[r2SCAN] NaGaGe2O6 clinopyroxene: formation energy = -1.95 eV per atom
[diffusion Monte Carlo on cohesion (with LDA's fixed nodes)] trigonal cadmium metaarsenate (space group P-31m): cohesive energy by diffusion Monte Carlo = 4.07 eV per atom
[r2SCAN] rhombohedral lithium aluminum titanium oxide (LiAlTi2O6) (space group R3): calculated band gap = 3.85 eV
[r2SCAN] orthorhombic intermetallic Y2Al (space group Pnma), no spin: density = 4.24 g/cm³, cohesive energy = 4.28 eV/atom, states at Fermi level = 0.784 per eV per atom [experiment: Y2Al (Pnma): density = 4.344 g/cm³ (X-ray density)]
[r2SCAN+U+rVV10] monoclinic iron chromium bromide (FeCr2Br6) (space group Cc): net magnetic moment = 0.00 μB per atom
[r2SCAN] triclinic thallium tetrathiophosphate (space group P-1): net magnetic moment = 0.00 μB per atom
[r2SCAN+U] FeIn2F4 (space group I4/mmm): calculated band gap = 1.69 eV
[r2SCAN] hexagonal intermetallic ScPd2Al3 (space group P6/mmm) (remark: the magnetic order is undecided): net magnetic moment = 0.01 μB per atom
[r2SCAN] tetragonal intermetallic HfW7Os2 (space group P4/mmm): formation energy = -0.04 eV per atom
[r2SCAN] LiMn2FeC (space group P4/mmm): net magnetic moment = 0.00 μB per atom
[r2SCAN] KPt3In4 (space group P4/mmm): net magnetic moment = 0.00 μB per atom
[r2SCAN] hexagonal holmium digallide (space group P6/mmm): formation energy = -0.75 eV per atom
[r2SCAN] Ba2TiReO6 (space group R-3m): density = 7.31 g/cm³, cohesive energy = 6.15 eV/atom, states at Fermi level = 0.091 per eV per atom
[HSE06+D3] trigonal calcium zinc bismuth antimonide (CaZn2BiSb) (space group P3m1): calculated band gap = 0.17 eV
[r2SCAN+U] tetragonal cobalt(II) fluoride (space group I-42d): formation energy = -2.11 eV per atom [experiment: CoF2 (P42/mnm): formation enthalpy = -692 kJ/mol (single crystal, 298 K)]
[HSE06] orthorhombic cesium gold antimonide (CsAuSb) (space group Cmce): calculated least direct gap = 1.43 eV
[PBE] orthorhombic triiron boride: net magnetic moment = 1.51 μB per atom
[r2SCAN+U] Pb2TiTcO6 (space group Pc): largest atomic moment = 1.48 μB, magnetisation = 0.00 T, lead of parallel spins over the best other order = -269 meV per magnetic atom
[PBE] monoclinic sodium iron chromium oxide (NaFeCr2O8) (space group C2/m): volume = 14.2 Å³ per atom
[r2SCAN] tetragonal zirconium copper phosphide (Zr2Cu6P5) (space group I4/mmm): formation energy = -0.42 eV per atom
[PBE] tetragonal intermetallic U2Rh2Sn (space group P4/mbm): density = 12.82 g/cm³, energy above competing phases = -7 meV/atom, cohesive energy = 5.90 eV/atom, states at Fermi level = 2.31 per eV per atom
[r2SCAN] cubic europium monoxide (space group Fm-3m): volume = 16.1 Å³ per atom [experiment: volume = 17.01 Å³/atom (diffraction)]
[r2SCAN] orthorhombic strontium copper indium nitride (Sr8Cu3In4N5) (space group Immm): calculated band gap = 0.00 eV
[r2SCAN+U] rhombohedral iron fluoride (Fe4F13) (space group R-3m): volume = 13.6 Å³ per atom